Calculated properties

Mg2SeS (space group P-4m2, tetragonal), uniaxial strain ε = -3% along [100]; DD-r2SCANH; computed min. direct gap: 4.606 eV
GaBP2 (space group P-4m2, tetragonal), using the GaBAs2 cell parameters; HSE06; computed band gap Eg: 1.49 eV
Al2GaPAs2 (space group Imm2, orthorhombic), shear strain of +4.5% between the [100] and [001] directions; HSE06+D3(BJ); computed band gap Eg: 1.87 eV
Cr2Ru5Rh5 (space group P4mm, tetragonal), ordered, space group P4mm, 62% unlike pairs; rVV10 (remark: doubtful: it includes the strain energy of another functional's geometry); ΔE relative to the Pmmm configuration: -1.747 meV/atom
yttrium oxyfluoride (space group P6_3/mmc, hexagonal); PBEsol (remark: doubtful); mh* (harmonic average over directions): 3.117 m₀
ThSeF2 (space group Pmmn, orthorhombic), using the ThSF2 cell parameters; PBEsol; bulk modulus B0: 154 GPa
Sr2Ca2Sb2Se (space group I4/mmm, tetragonal); HSE06; computed min. direct gap: 1.587 eV
ZrCo3Al2 (space group P4/mmm, tetragonal); r2SCAN-L (remark: doubtful: it includes the strain energy of another functional's geometry); heat of formation: -0.42 eV per atom
Sc3GeN2 (space group P6_3/mmc, hexagonal), under 3 GPa pressure; PBEsol; N(E) within ~0.4 eV of EF: 0.200 states/eV per atom
Pb2HgS2I2 (space group C2/m); SCAN+rVV10; atomic volume: 32.2 Å3/atom
TiPt2S6 (space group R-3); rev-vdW-DF2; average electron effective mass: 1.46 m₀
MoTlOCl4 (space group C2, monoclinic), +3% axial strain along [001] at fixed cross-section; r2SCAN50; largest local magnetic moment (spin contribution): 0.947 μB
CuMnO2 (space group P-1, triclinic), uniaxial strain ε = +1% along [100]; PBEsol; atomic volume: 11.2 Å3/atom [experimental value: unstrained CuMnO2 (C2/m): volume = 11.38 Å³/atom (diffraction)]
Pb2Hg3S4Se (space group R3m, rhombohedral); r²SCAN; heat of formation: -0.29 eV per atom
CaCuFeGe2 (space group I-4m2, tetragonal), (001) in-plane biaxial strain of -1.2%; PBEsol (remark: not the ground state); magnetic moment: 0.41 μ_B/atom
Cu6BiSbSe8 (space group Amm2), +3.6% biaxial strain in the (001) plane; r²SCAN; atomic volume: 23.5 Å3/atom
copper aluminum ditelluride (space group P4_2/m, tetragonal); PBEsol; heat of formation: -0.13 eV per atom
Co2PtPd (space group Pmmm, orthorhombic), using the Co2PtCu cell parameters; PBEsol+DMFT; computed band gap Eg: 0.00 eV
CsSrH3 (space group Pm-3m, cubic), uniaxial strain ε = +2% along [001]; PBEsol; lowest zone-center optical phonon frequency (negative if imaginary): 60.79 cm-1; direction-averaged optical dielectric constant: 3.422; long-wavelength refractive index n∞ averaged over polarisation directions: 1.850; refractive index difference ne − no: 0.003
Y4Co4Ga (space group C2/m, monoclinic); PBEsol; heat of formation: -0.32 eV per atom
Sc2FeZn4Ge2 (space group I4/mmm), spins alternating (101) planes; PBEsol; atomic volume: 16.4 Å3/atom
CoIr2Ni3GeSi5 (space group Pmm2, orthorhombic); PBEsol; heat of formation: -0.48 eV per atom
Mg3SSeTe (space group Imm2, orthorhombic); PBEsol; calculated density: 3.192 g/cm³; mean distance to the closest neighbouring atom: 2.559 Å; unit-cell edge length a: 4.273 Å; unit-cell edge length b: 4.277 Å; lattice constant c: 17.74 Å; mean distance d_avg of the 4 nearest atoms from the Mg site: 2.603 Å
La2ScAg (space group I4/mmm), on the lattice of La2YAg; PBEsol; mean distance to the closest neighbouring atom: 3.211 Å; mean distance d_avg of the 4 nearest atoms from the Sc site: 3.055 Å
cubic nickel diphosphide (space group Pa-3, cubic); PBEsol; bulk modulus B0: 165 GPa
InGa3Al4N8 (space group P3m1, trigonal); HSE06; computed band gap Eg: 2.64 eV
Co5NiAl6 (space group Cmmm, orthorhombic); r²SCAN; N(E) within ~0.4 eV of EF: 0.540 states/eV per atom
Li2SnGeTe4 (space group Cm); HSE06; computed band gap Eg: 1.17 eV
MgTiCdGa (space group Pmmm, orthorhombic), -1.5% (010) biaxial strain, out-of-plane dimension fixed; MACE-MPA-0 (machine-learned potential); strain energy: 4.984 meV/atom; mean in-plane stress (negative in compression): -3.105 GPa
Ag2ZnSnS3Te (space group Cm), +1.5% shear strain between [100] and [010]; HSE06; mean distance to the closest neighbouring atom: 2.461 Å; minimum first-shell coordination distance d_min of Ag: 2.549 Å; maximum distance from Ag to its first-shell neighbors: 2.792 Å
Zn6LaSc (space group P4/mmm); PET-OMAD-S (machine-learned potential); bulk modulus B0: 71 GPa
La4CoBi2 (space group Cmmm); SevenNet-l3i5 (machine-learned potential) (remark: doubtful: it relaxed to a cell whose proportions differ from the given one's by over 8%); bulk modulus B0: 46 GPa